With r²SCAN, we obtain for ZrNbSi (space group I4/mmm) a shear modulus of 65 GPa and a Young's modulus of 171 GPa.
Calculations on MgAl2GeN4 (space group I-42m) with TASK yield a calculated excess of the least direct gap over the band gap in TASK of 0.00 eV.
Calculations on RhAuSn2 (space group P-3m1) with r²SCAN yield a bulk modulus of 119 GPa.
With r²SCAN, we obtain for BaMg2Pb2 (space group P4/nmm) a volume of 30.6 Å³ per atom. Measurements on it find a volume of 30.27 Å³/atom (diffraction).
Calculations on Bi3O2S3 (space group I4/mmm) with r²SCAN yield a volume of 20.9 Å³ per atom. As measured, it has a volume of 20.31 Å³/atom (diffraction).
Calculations on LiMnCl3 (space group C2/m) with r²SCAN yield an energy of formation of -1.78 eV per atom.
With r2SCAN+rVV10, we obtain for the chalcopyrite BeGeAs2(101) surface a surface energy of 1.12 J/m².
With r²SCAN, we obtain for LaZnPO (space group P4/nmm) an energy of formation of -2.09 eV per atom.
Calculations on Sc5Al4 (space group P63/mcm) with phonons alone in PBEsol, at 300 K yield a mean free path of electrons at 300 K of 2.1 nm.
Calculations on boron suboxide (B6O) (space group R-3m) with HSE06 yield a lattice thermal conductivity along a at 300 K by the Boltzmann equation in HSE06 of 296.26 W/(m K), a lattice thermal conductivity along b at 300 K by the Boltzmann equation in HSE06 of 296.26 W/(m K), a lattice thermal conductivity along c at 300 K by the Boltzmann equation in HSE06 of 217.86 W/(m K), a free path beyond which half of the heat is carried at 300 K by the Boltzmann equation in HSE06 of 837.7 nm, a mean lattice thermal conductivity with one isotope of each element at 300 K by the Boltzmann equation in HSE06 of 311.69 W/(m K) and a share of the heat-carrying phonons' scattering that is by four-phonon collisions at 300 K by the Boltzmann equation in HSE06 of 0.9 %.
With r2SCAN+rVV10, we obtain for the Hg2CdTe2Se(100) surface (space group Cmc2_1) an ionization potential of 5.45 eV.
With HSE06, we obtain for silicon monoselenide (SiSe) (space group C2/m) a calculated least direct gap of 0.67 eV.